Computed values

InBNAs (P3m1)
functional: rev-vdW-DF2
density of states within about 0.2 eV of the Fermi level: 0.404 states/eV per atom

CsFeAlF6 (Imma)
functional: PBE+U
formation energy: -3.34 eV/atom

α-germanium(II) telluride
functional: PBE
lattice constant a: 4.227 Å
lattice constant c: 10.92 Å
density: 5.905 g/cm³
mean distance to the nearest neighbour: 2.851 Å
observed: a = 4.19, c = 10.6 Å (rhombohedrally distorted NaCl type), density 6.29 g/cm³ (rhombohedral, low-temperature, x-ray density)

Y2Sc3N5 (C2/m), +3% uniaxial strain along [100]
functional: PET-OMAD-S (machine-learned potential)
volume: 12.7 Å³/atom

ScInN2 (P4/mmm)
functional: PET-OMAD-S (machine-learned potential)
volume: 11.9 Å³/atom

Hf2CoNi3Si4 (C222)
functional: LDA
remark: doubtful: it includes the strain energy of another functional's geometry
formation energy: -0.82 eV/atom

NbZrCN (R3m)
functional: r2SCAN
volume: 11.7 Å³/atom

Pb2Sn2S2TeSe (Pmm2), (001) biaxial strain, ε = +1%
functional: PBE
lattice constant a: 4.325 Å
lattice constant b: 6.216 Å
lattice constant c: 18.09 Å
density: 6.298 g/cm³
mean distance to the nearest neighbour: 2.909 Å
shortest distance from Se to its first shell of neighbours: 3.018 Å

KBiZr2O6 (Fm-3m)
functional: r2SCAN
density: 6.182 g/cm³
mean distance to the nearest neighbour: 2.239 Å
mean distance from the Zr site to its 6 nearest neighbours: 2.068 Å

RbAlSiO4 (P63)
functional: SevenNet-l3i5 (machine-learned potential)
volume: 15.7 Å³/atom

MoSnSe4 (Imma)
functional: PBEsol
remark: without LO-TO splitting
highest zone-center phonon frequency: 248 cm-1

CrP (chromium(III) phosphide) (P-6m2)
functional: MACE-MPA-0 (machine-learned potential)
formation energy: -0.45 eV/atom
observed: CrP (Pnma): formation enthalpy -124.2 kJ/mol (298.15 K, chemical vapour transport equilibria)

WMoS4, freestanding sheet, +0.75% uniaxial strain along the shortest lattice vector
functional: HSE06
electron affinity: 4.07 eV

Hf3TiGe4 (Cmmm)
functional: AM05
volume: 18.7 Å³/atom

In2PAs (P-4m2)
functional: PBE
lowest optical phonon at the zone centre (negative if imaginary): 58.03 cm⁻¹

LiGdSiO4 (Pnma)
functional: PBE+U
largest spin moment on one atom: 6.840 μB